Simulation summary

PBEsol predicts that PdNi3 (C2/m) has a Poisson's ratio (Hill average) of 0.316, a longitudinal speed of sound in a polycrystal of 5.789 km/s, a transverse speed of sound in a polycrystal of 3.001 km/s and an elastic Debye temperature of 442.2 K. LDA gives fluorite-type CoSi2 (Fm-3m) a Poisson's ratio (Hill average) of 0.316, a longitudinal speed of sound in a polycrystal of 7.801 km/s, a transverse speed of sound in a polycrystal of 4.050 km/s and an elastic Debye temperature of 584.5 K. When it is measured, the Debye temperature is 510 K. r²SCAN gives NaCl-type lanthanum monotelluride a Poisson's ratio (Hill average) of 0.323, a longitudinal speed of sound in a polycrystal of 3.718 km/s, a transverse speed of sound in a polycrystal of 1.903 km/s and an elastic Debye temperature of 195.4 K. Experiment gives it a Debye temperature of 175 K (calorimetric, low-temperature specific heat). PBEsol predicts that LaScAl4 (F-43m) has a Poisson's ratio (Hill average) of 0.263. SevenNet-l3i5 (machine-learned potential) predicts that pyrochlore Ir<sub>2</sub>In<sub>2</sub>O<sub>7</sub> has a Poisson's ratio (Hill average) of 0.304, a longitudinal speed of sound in a polycrystal of 5.540 km/s, a transverse speed of sound in a polycrystal of 2.937 km/s and an elastic Debye temperature of 430.2 K. r²SCAN predicts that monoclinic strontium metavanadate (SrV<sub>2</sub>O<sub>6</sub>) (C2/m, No. 12) (remark: doubtful: two programs disagree under PBEsol) has a Poisson's ratio (Hill average) of 0.249 and a longitudinal speed of sound in a polycrystal of 5.933 km/s. r²SCAN predicts that cubic TaAu<sub>3</sub>S<sub>4</sub> (P-43m, No. 215) has a Poisson's ratio (Hill average) of 0.286, a longitudinal speed of sound in a polycrystal of 2.939 km/s, a transverse speed of sound in a polycrystal of 1.609 km/s and an elastic Debye temperature of 180.1 K. SevenNet-0 (machine-learned potential) predicts that cubic Ga<sub>4</sub>Mn<sub>3</sub>YO<sub>12</sub> (Im-3, No. 204) (remark: not the ground state) has a Poisson's ratio (Hill average) of 0.300, a longitudinal speed of sound in a polycrystal of 7.058 km/s, a transverse speed of sound in a polycrystal of 3.775 km/s and an elastic Debye temperature of 575.9 K.